[r²SCAN] MgIn2O4 (Cmce): volume = 12.2 Å³ per atom
[r²SCAN+D3(BJ)] PtZrHfS3Se3 (Cm, monoclinic): volume = 22.5 Å³ per atom
[GGA-PBEsol] TaRuPb2O6 (P4/mmm, tetragonal): volume = 12.7 Å³ per atom
[HSE06] FeLuSi (I4/mmm, tetragonal) (remark: doubtful: it relaxed to a cell whose proportions differ from the given one's by over 8%): volume = 17.9 Å³ per atom
[HSE06] LuZrInAl (P4mm): volume = 21.8 Å³ per atom
[GGA-PBEsol] AgRbSiH6 (P312, trigonal): volume = 13.5 Å³ per atom
[rev-vdW-DF2] BiGaO (R-3m, rhombohedral): volume = 18.5 Å³ per atom
[GGA-PBEsol] ZrTi7Au2Ag2 (I4mm): volume = 17.1 Å³ per atom
[MACE-MPA-0 (machine-learned potential)] Ni3Pd3Fe2 (Pmmm, orthorhombic), -3% biaxial strain in the (001) plane: volume = 12.7 Å³ per atom
[r²SCAN+SOC] Ti2W3Ta2 (R-3m, rhombohedral): volume = 16.5 Å³ per atom
[HSE06] WRh3 (Pm-3m): volume = 13.9 Å³ per atom [experimental value: WRh3 (P63/mmc): volume 14.00 Å³/atom (diffraction)]
[MACE-MPA-0 (machine-learned potential)] NbNi3 (Pmmn): volume = 12.5 Å³ per atom [experimental value: volume 12.32 Å³/atom (diffraction)]
[LDA] C32H34N2O2S2 (P-1, triclinic), at 4.5 GPa: volume = 7.1 Å³ per atom [experimental value: C32H34N2O2S2 (P-1) at ambient pressure: volume 9.44 Å³/atom (173 K, diffraction)]
[PET-OMAD-S (machine-learned potential)] InRhRuHf (P-43m, cubic), +3% biaxial strain in the (111) plane: volume = 16.9 Å³ per atom
[PET-OMAD-S+D3(BJ) (machine-learned potential)] TeO2 (P42/mbc): volume = 15.0 Å³ per atom [experimental value: TeO2 (P41212): volume 14.66 Å³/atom (diffraction)]
[r²SCAN] In3Pt7 (C2/m, monoclinic), at 2.5 GPa: volume = 16.4 Å³ per atom
[GGA-PBEsol] HfMgF6 (P-31c, trigonal): volume = 13.7 Å³ per atom
[HSE06] Au3K2CsSb2 (R-3m, rhombohedral): volume = 33.1 Å³ per atom
[GGA-PBEsol] perovskite GaLuO3: volume = 10.7 Å³ per atom
[GGA-PBEsol] Co3Fe (P-6m2, hexagonal): volume = 10.6 Å³ per atom
[PET-OMat-S (machine-learned potential)] Ni6Pd2CoFe3 (P4mm, tetragonal), +0.5% biaxial strain in the (110) plane: volume = 12.0 Å³ per atom
[mBEEF] Ga3ZnPt4Y2 (P-4m2, tetragonal), -2.4% uniaxial strain along [110]: volume = 17.7 Å³ per atom
[SevenNet-l3i5 (machine-learned potential)] CoPtFe3Mn3 (P4mm, tetragonal), +1.5% biaxial strain in the (001) plane: volume = 11.9 Å³ per atom
[r²SCAN] Pd6NiBi (P4/mmm), -2% uniaxial strain along [001] (remark: doubtful): volume = 15.6 Å³ per atom